According to DFT (PBEsol), Mg2PbSe2Te (space group Cmc21) has an E_f of -0.83 eV atom⁻¹.
According to DFT (LDA), Fe2As2TeSe (space group P-1) (remark: doubtful: it includes the strain energy of another functional's geometry) has an E_f of -0.43 eV atom⁻¹.
At the HISS level, Au4Ga3Sb3 (space group P3m1) shows a V/N of 21.9 Å³/atom.
According to MACE-MPA-0 (machine-learned potential), Pd2CoNiGe2 (space group P-4m2) has an E_f of -0.39 eV atom⁻¹.
According to optB88-vdW, C3H9ClSi (space group P21/m) (at 2 GPa) has a calculated bandgap of 6.21 eV.
At the N12 level, Ag2HgGeSe4 (space group Pmn21) shows a calculated bandgap of 0.00 eV.
At the LDA (VWN)+SOC level, La2Rh3Zn (space group R-3m) shows a calculated bandgap of 0.00 eV.
Measurements on C16H24Cl4CuN2 (C2) find an optical gap of 2.53 eV (ligand-to-metal charge-transfer edge). According to TPSSh, C16H24Cl4CuN2 (space group C2) has a calculated bandgap of 2.07 eV.
According to r2SCAN+D3(BJ), SnTe2 (space group P63mc) has a V/N of 31.7 Å³/atom.
According to r2SCAN+rVV10, MgZnO2 (space group Pna21) (remark: doubtful: it includes the strain energy of another functional's geometry) has a total energy with respect to the Pm-ordered phase of -0.645 meV/atom.
According to DFT (PBEsol), MnFe2MgN (space group P4/mmm) (-1% biaxial strain in the (001) plane) has an a of 3.744 angstrom, a length of lattice vector c of 3.761 angstrom, a density ρ of 6.453 g/cm³, a mean nearest-neighbour (NN) spacing of 2.029 angstrom, a minimum first-shell coordination distance d_min of Mg of 2.648 angstrom and a distance from magnesium to the furthest atom in its first coordination sphere of 2.654 angstrom.
According to PET-OMat-S (machine-learned potential), BaLa2Pt (space group R-3m) has an E_f of -0.56 eV atom⁻¹.
According to MACE-MPA-0 (machine-learned potential), Co3Mo3Pt2 (space group Pmm2) has a lowest optical-branch frequency at the BZ center (negative for an imaginary mode) of 85.95 cm^-1.
Measurements on AlSb (F-43m) find a formation enthalpy of -50.4 kJ/mol (298 K). At the r2SCAN-L level, AlSb (space group Cmcm) (remark: doubtful: it relaxed to a cell whose proportions differ from the given one's by over 8%) shows an E_f of -0.01 eV atom⁻¹.
At the hybrid DFT (HSE06) level, CaPO3 (space group R-3) shows a calculated bandgap of 2.67 eV.
At the DFT (r2SCAN) level, SnSi3 (space group P-4m2) shows an E_f of 0.13 eV atom⁻¹.